Calculated properties

Compound & Space group & Case & Method & Remark & Calculated band gap [eV] & measured \\
\hline
Ga₂Se₂S & #8 & -1.5% (100) biaxial strain & PBE0+SOC & - & 2.51 & - \\
NbAs & #109 & +2.4% equibiaxial strain in (100), other strain components zero & HSE06 & - & 0.00 & unstrained NbAs (I41md): band gap = 0 eV (a metal, no gap) \\
GaBNAs & #187 & - & GLLB-SC & - & 0.61 & - \\
AgFeI₄ & #82 & - & HSE06 & not the ground state & 1.83 & - \\
Ag₄Ge₂S₄TeSe & #8 & - & B1WC & - & 1.44 & - \\
Ga₅P₂Sb₃ & #119 & - & HSEsol & - & 0.81 & GaP0.40Sb0.60 (alloy, zinc blende, F-43m): band gap = 1.04 eV (film, 300 K, spectroscopic ellipsometry) \\
Hg₄Cu & #139 & - & r2SCAN+SOC & - & 0.00 & - \\
VTl₂F₄ & #139 & +2.4% equibiaxial strain in (001), other strain components zero & HSE06 & - & 1.40 & - \\
InAl₃N₃P & #6 & - & SCAN & - & 0.18 & - \\
NiB & #62 & - & SCAN & - & 0.00 & NiB (Cmcm): band gap = 0 eV (metallic, no gap) \\
Mg₃CdO₄ & #12 & using the Mg₃ZnO₄ cell parameters & DD-r2SCANH & - & 5.98 & - \\
Al₂CrN₃ & #12 & - & PBE0 & doubtful & 3.14 & - \\
CoGaS & #31 & - & HSE06 & doubtful & 0.45 & - \\
LaZn2P2 & I4/mmm & - & HSE06 & - & 0.00 & - \\
PtNb2S4Se2 & C2/m & - & vdW-DF-C09 & - & 0.00 & - \\
Ba₃SrO₄ & #65 & - & DD-RSH-CAM & - & 4.59 & - \\
Hf₃TiIn & #44 & - & LDA & - & 0.00 & - \\
Ca₃SnSe₄ & #123 & under 0.5 GPa & vdW-DF3-opt1 & - & 0.35 & - \\
ZnCd₂C₃N₆ & #12 & +2% equibiaxial strain in (010), other strain components zero & r2SCAN+D3(BJ)-ATM & - & 2.58 & - \\
K₂MnCl₄Br₂ & #139 & - & BLYP & - & 0.55 & - \\
As₂O₂Se & #139 & - & MS2 & - & 0.00 & - \\
Mg2SiO4 & P-3m1 & +2.4% uniaxial strain along [1-100] & PBEsol+D3(BJ) & - & 4.73 & unstrained Mg2SiO4 (forsterite, Pnma): band gap = 8.4 eV (single crystal) \\
VCoSi & #216 & - & PBEsol+DMFT & - & 0.52 & - \\
ZnHfS₂O & #9 & - & HSE06 & - & 2.26 & - \\
TiIr & #51 & - & r2SCAN & - & 0.00 & TiIr (phase not stated): band gap = 0 eV (a metal, no gap) \\
Ba₂RuAlO₆ & #225 & - & LDA & not the ground state & 0.00 & - \\
Pb₂GeO₄ & #1 & using the SnPb₂O₄ cell parameters & r2SCAN+rVV10 & - & 1.92 & - \\
FrLaS₂ & #194 & using the FrLuS₂ cell parameters & HSE06 & - & 2.95 & - \\
Sb₂Se₅ & #43 & - & PBEsol & - & 1.18 & - \\
BaPdAsO₆ & #149 & - & PBEsol & - & 0.00 & - \\
Mg₃PtZn₃Ge₂ & #189 & - & optB88-vdW & - & 0.00 & - \\
Al5PAsSb3 & Imm2 & at 2 GPa & r2SCAN & - & 1.22 & - \\